{"formula": "Pd3SeS3Te2", "sg": "P3m1", "case": "on the lattice of Pt3SeS3Te2", "xc": "r2SCAN+D3(BJ)", "calculated VBM–CBM gap [eV]": 0.00}
{"formula": "Sr5N2Se2", "sg": "#12", "xc": "DD-RSH-CAM", "calculated direct band gap [eV]": 1.997}
{"formula": "Sr4Zr4O11", "sg": "#38", "xc": "WC", "remark": "doubtful: it includes the strain energy of another functional's geometry", "ΔE_f [eV per atom]": -3.33}
{"formula": "ordered HfGe0.5Si0.5O4", "sg": "#115", "case": "under biaxial strain of +1.5% in the (001) plane", "xc": "PET-MAD-S 1.6+D3(BJ) (machine-learned potential)", "strain energy [meV/atom]": 4.493, "mean in-plane stress (negative in compression) [GPa]": 4.053}
{"formula": "Pb2HgZn2Se5", "sg": "#160", "xc": "r2SCAN", "density ρ [g/cc]": 6.406, "average nearest-neighbor distance [angstrom]": 2.635, "cell parameter a [angstrom]": 4.169, "c-axis lattice parameter [angstrom]": 58.92, "mean distance d_avg of the 4 nearest atoms from the Pb site [angstrom]": 2.945}
{"formula": "Hg3Zn3Se4Te2", "sg": "P3m1", "xc": "PBEsol", "mean atomic volume [Å^3/atom]": 27.3}
{"formula": "Ir3Se2Te4", "sg": "C2/m", "xc": "r2SCAN+D3(BJ)-ATM+SOC", "remark": "doubtful: it includes the strain energy of another functional's geometry", "ΔE_f [eV per atom]": -0.37}
{"formula": "Fe3PtNi2", "sg": "#156", "xc": "r2SCAN", "ΔE_f [eV per atom]": 0.05}
{"formula": "ordered Cd2Ge0.5Si0.5O4", "sg": "#10", "xc": "GW (G₀W₀@r2SCAN)", "calculated VBM–CBM gap [eV]": 2.21}
{"formula": "RuNi3Co2", "sg": "#156", "xc": "r2SCAN", "remark": "doubtful: two programs disagree under PBEsol", "net magnetization [μB per atom]": 1.09}
{"formula": "V5C4N", "sg": "R-3m", "xc": "PET-OMat-S (machine-learned potential)", "ΔE_f [eV per atom]": -0.59}
{"formula": "In2Ga2Sb3As", "sg": "Pm", "xc": "r2SCAN+D3(BJ)", "mean atomic volume [Å^3/atom]": 29.9}
{"formula": "beta-tungsten monoboride", "case": "under biaxial strain of -1.2% in the (001) plane", "xc": "HSE06", "mean density of states in a window of roughly ±0.2 eV centred on E_F [states/eV per atom]": 0.299, "avg. Fermi velocity v_F [10⁵ m/s]": 8.380, "strain energy [meV/atom]": 6.332, "mean in-plane stress (negative in compression) [GPa]": -8.316}
{"formula": "Lu4AsTe3", "sg": "Cmmm", "xc": "OFR2", "remark": "doubtful: it includes the strain energy of another functional's geometry", "ΔE_f [eV per atom]": -1.33}
{"formula": "KInO2", "sg": "R-3m", "case": "on the lattice of KPrO2", "xc": "HSE06", "calculated direct band gap [eV]": 2.788}
{"formula": "NbMoCr2C2", "sg": "#6", "xc": "PBEsol", "B_0 [GPa]": 282}
{"formula": "NiAuSn", "sg": "#139", "xc": "r2SCAN", "mean density of states in a window of roughly ±0.2 eV centred on E_F [states/eV per atom]": 0.635}
{"formula": "Nb2Sn3Te10", "sg": "#12", "xc": "mBEEF", "calculated VBM–CBM gap [eV]": 0.00}
{"formula": "gallium sesquiselenide (Ga2Se3)", "sg": "#62", "xc": "PBE0-1/3", "absorption edge at α = 10 μm⁻¹ [eV]": 4.362, "power reflection coefficient at 589 nm [%]": 17.79, "refractive index n (λ = 589 nm)": 2.459, "k (589 nm)": 0.000, "refractive index n (λ = 193 nm)": 3.076, "k (193 nm)": 1.347, "experiment": "Ga2Se3 (F-43m): refractive index = 2.7 (Wemple-DiDomenico fit to the index from reflectance below the gap)"}
{"formula": "ZrTiSnS6", "sg": "#146", "case": "under biaxial strain of +2% in the (0001) plane", "xc": "HSE06+D3", "mean atomic volume [Å^3/atom]": 22.8}
{"formula": "HfPt", "sg": "#51", "xc": "WC", "remark": "doubtful: it includes the strain energy of another functional's geometry", "ΔE_f [eV per atom]": -0.98, "experiment": "HfPt (Cmcm): formation enthalpy = -226 kJ/mol (experimental value quoted from Gachon et al.)"}
{"formula": "Ta3Ni", "sg": "#223", "case": "in the Ta3Pd lattice", "xc": "EAM (force field)", "polycrystalline longitudinal elastic wave velocity v_l [km/s]": 3.514, "transverse elastic wave velocity in the polycrystal [km/s]": 1.702, "θ_D from elastic constants [K]": 215.9}
{"formula": "Hf2CoSi2", "sg": "C2/m", "xc": "SevenNet-0 (machine-learned potential)", "mean atomic volume [Å^3/atom]": 15.6}
{"formula": "MgMn3SeSTe2", "sg": "#8", "xc": "r2SCAN", "highest spin moment of any atom [μB]": 4.465}